Calculated properties

[DFT-PBE] ScTaO4 (Cmmm): volume = 12.1 Å³ per atom
[DFT (LDA)] rhombohedral BaTiO3: volume = 12.4 Å³ per atom [experiment: volume 12.84 Å³/atom (diffraction)]
[vdW-DF-C09] Mo3Co (P4/mmm): volume = 14.3 Å³ per atom
[PBEsol+D3(BJ)] cubic Mg3CTe (Pm-3m), -0.8% (001) biaxial strain: volume = 17.2 Å³ per atom
[MACE-MPA-0 (machine-learned potential)] tetragonal LaBiCuS4 (lanthanum bismuth copper sulfide) (I4mm), pressurized to 15 GPa: volume = 18.4 Å³ per atom
[SevenNet-l3i5 (machine-learned potential)] cubic intermetallic SrSn3 (Pm-3m): volume = 28.8 Å³ per atom
[DFT-r2SCAN] rhombohedral BiAs (bismuth arsenide) (R3m): volume = 28.7 Å³ per atom
[DFT-PBE] CsCl-type CsAu (Pm-3m), +1% strain applied along the [110] axis: volume = 42.0 Å³ per atom [experiment: unstrained CsAu (Pm-3m): volume 38.60 Å³/atom (293 K, diffraction)]